Simulation summary

[HSE06] Co₅Sb₅V₄ (I4̄, no. 82): calculated largest energy gap near the Fermi level = 1.361 eV, calculated highest occupied to lowest unoccupied eigenvalue gap = 1.361 eV
[HISS] La₂NaO₆Ta (R3, no. 146): calculated largest energy gap near the Fermi level = 6.749 eV, calculated highest occupied to lowest unoccupied eigenvalue gap = 6.749 eV
[r²SCAN+D3(BJ)] α-SrSiO3 (C2/c), Br substituting for O (site 4 of 5), 1 in 18: calculated largest energy gap near the Fermi level = 2.964 eV, calculated highest occupied to lowest unoccupied eigenvalue gap = 1.400 eV
[HSE06] Cd₈S₄SeTe₃ (Cm, no. 8): calculated largest energy gap near the Fermi level = 1.025 eV, calculated highest occupied to lowest unoccupied eigenvalue gap = 1.025 eV
[HSE06] Pb₂STe (P1̄, no. 2), Sn atom occupying a Pb lattice site (next to 4 S and 2 Te), 1 in 16: calculated largest energy gap near the Fermi level = 0.957 eV, calculated highest occupied to lowest unoccupied eigenvalue gap = 0.957 eV
[OFR2] Cr₅S₈Tl (C2/m, no. 12) (remark: not the ground state): calculated largest energy gap near the Fermi level = 0.526 eV, calculated highest occupied to lowest unoccupied eigenvalue gap = 0.526 eV
[r2SCAN] GaAl3Sb4 (Pm), In substituting for Ga, 1 in 4: calculated largest energy gap near the Fermi level = 0.976 eV, calculated highest occupied to lowest unoccupied eigenvalue gap = 0.976 eV
[HSE06] Al₂Cu₂S₃Se (C2, no. 5), Zn atom occupying an Al lattice site, 1 in 8: calculated largest energy gap near the Fermi level = 2.759 eV, calculated highest occupied to lowest unoccupied eigenvalue gap = 0.000 eV
[PBEsol] Al₅As₅GaP (R3, no. 146), neutral As vacancy (site 1 of 3), 24-atom cell (remark: doubtful): calculated largest energy gap near the Fermi level = 0.385 eV
[M08-HX] montroydite (HgO) (Pnma), As substituting for O, 1 in 16: calculated largest energy gap near the Fermi level = 3.677 eV, calculated highest occupied to lowest unoccupied eigenvalue gap = 3.677 eV, total magnetic moment per cell = 1 Bohr magnetons, largest local magnetic moment (spin contribution) = 0.384 Bohr magnetons; vs experiment: undoped HgO (Pnma): band gap = 2.21 eV (300 K)
[HSE06] CuRb₂S₄V (Fddd, no. 70), Ti atom occupying a vanadium lattice site, 1 in 4: calculated largest energy gap near the Fermi level = 2.054 eV, calculated highest occupied to lowest unoccupied eigenvalue gap = 0.000 eV, total magnetic moment per cell = 1 Bohr magnetons, largest local magnetic moment (spin contribution) = 0.140 Bohr magnetons
[HSE06] cubic CaO₃Si perovskite: calculated largest energy gap near the Fermi level = 5.816 eV, calculated highest occupied to lowest unoccupied eigenvalue gap = 5.816 eV
[optB86b-vdW] Ba2ScSbO6 (Fm-3m), Ge substituting for Sb, 1 in 4: calculated largest energy gap near the Fermi level = 3.445 eV, calculated highest occupied to lowest unoccupied eigenvalue gap = 0.000 eV; vs experiment: undoped Ba2ScSbO6 (Fm-3m): band gap = 4.2 eV (powder, diffuse reflectance)
[PBEsol] H₆LiNaSi (P312, no. 149), neutral Li vacancy, 72-atom cell: calculated largest energy gap near the Fermi level = 1.907 eV, calculated highest occupied to lowest unoccupied eigenvalue gap = 0.000 eV
[r²SCAN+rVV10] HfO₆Pb₂Ti (Cm, no. 8), neutral interstitial Pb, 30-atom cell (remark: doubtful: the cell, or its vacuum, may be too small for this result): calculated largest energy gap near the Fermi level = 0.925 eV, calculated highest occupied to lowest unoccupied eigenvalue gap = 0.000 eV
[EV93] CrNa₂O₄Sc (P2/m, no. 10): calculated largest energy gap near the Fermi level = 1.804 eV, calculated highest occupied to lowest unoccupied eigenvalue gap = 1.804 eV
[TPSSh] FO₇Ta₃ (Cmmm, no. 65): calculated largest energy gap near the Fermi level = 3.135 eV, calculated highest occupied to lowest unoccupied eigenvalue gap = 3.135 eV
[PBEsol] H₆LiRb₂Rh (P3̄m1, no. 164), neutral Rh vacancy, 60-atom cell: calculated largest energy gap near the Fermi level = 1.583 eV, calculated highest occupied to lowest unoccupied eigenvalue gap = 0.000 eV
[LDA] half-Heusler HfIrSb, Nb atom occupying a Hf lattice site, 1 in 16 (remark: doubtful: the moment doesn't fit the electron count, so bands are partly filled on this k-mesh): calculated largest energy gap near the Fermi level = 0.967 eV, calculated highest occupied to lowest unoccupied eigenvalue gap = 0.000 eV
[HSE06] chalcopyrite CuGaSe₂: calculated largest energy gap near the Fermi level = 1.365 eV, calculated highest occupied to lowest unoccupied eigenvalue gap = 1.365 eV; vs experiment: band gap = 1.65 eV (chalcopyrite, direct)
[r2SCAN] Mg₂N₄SiSn (P222₁, no. 17): calculated largest energy gap near the Fermi level = 2.474 eV, calculated highest occupied to lowest unoccupied eigenvalue gap = 2.474 eV
[HSE06+D3(BJ)] Cl₂Mg₂Te (R3̄m, no. 166), Bi atom occupying a Te lattice site, 1 in 7 (remark: doubtful: a missing or small moment may come from starting with too little spin, or none): calculated largest energy gap near the Fermi level = 1.297 eV, total magnetic moment per cell = 0.000 Bohr magnetons, largest local magnetic moment (spin contribution) = 0.000 Bohr magnetons
[r²SCAN+D3(BJ)-ATM] TaIrSi (F-43m), Al substituting for Si, 1 in 16: calculated largest energy gap near the Fermi level = 0.839 eV, calculated highest occupied to lowest unoccupied eigenvalue gap = 0.000 eV
[HISS] Ag3TaSe2Te2 (Cmm2): calculated largest energy gap near the Fermi level = 2.232 eV, calculated highest occupied to lowest unoccupied eigenvalue gap = 2.232 eV